CrAu₃ (No. 221), on the lattice of CrIr3; PBEsol; net magnetic moment μ: 1.1 μB/atom
CuSiO₃ (copper metasilicate) (No. 51), -1% biaxial strain in the (001) plane; RS-DDH (remark: not the ground state); net magnetic moment μ: 0.2 μB/atom
Fe₆MnPdB₄ (No. 38); LDA; net magnetic moment μ: 1.0 μB/atom
Mo2SSe2Te (P3m1), on the lattice of Sn2SSe2Te; rVV10; net magnetic moment μ: 0.7 μB/atom
Mn₂PtNi₉ (No. 164); PBEsol+SOC; net magnetic moment μ: 1.0 μB/atom
Zr3ScFe2Pd2 (I4mm); PBEsol; net magnetic moment μ: 0.1 μB/atom
Zr₂Co₂Ag (No. 71), +1.5% biaxial strain in the (001) plane; HSE06 (remark: doubtful: it relaxed to a cell whose proportions differ from the given one's by over 8%); net magnetic moment μ: 0.3 μB/atom
HfVNi2Ge4 (P4mm), on the lattice of HfTiNi2Ge4; r2SCAN+rVV10; net magnetic moment μ: 0.2 μB/atom
Fe₂CoSi (No. 12); PBEsol (remark: doubtful: it relaxed to a cell whose proportions differ from the given one's by over 8%); net magnetic moment μ: 1.2 μB/atom [experimental value: Fe2CoSi (F-43m): saturation moment per atom 1.3 μB (polycrystal, 1.8 K, SQUID magnetometry)]
Mn₄CP (No. 97); MS-B86bl; net magnetic moment μ: 1.5 μB/atom
Fe₃Ge (No. 221); HSE06; net magnetic moment μ: 2.1 μB/atom [experimental value: saturation moment per atom 1.65 μB (cubic L1_2 (ε1), 0 K)]
2H-vanadium disulfide; HSE06; net magnetic moment μ: 0.3 μB/atom
CuAgCoBr₄ (No. 82); BEEF-vdW; net magnetic moment μ: 0.4 μB/atom
paramontroseite vanadium dioxide, +2% biaxial strain in the (001) plane, other dimensions held; PBEsol; net magnetic moment μ: 0.3 μB/atom
CoMn2Ni (P4/mmm), on the lattice of CoPt2Ni; MS0; net magnetic moment μ: 2.6 μB/atom
Fe₂PtPd (No. 123), +0.8% biaxial strain in the (001) plane; HISS (remark: doubtful: it relaxed to a cell whose proportions differ from the given one's by over 8%); net magnetic moment μ: 1.9 μB/atom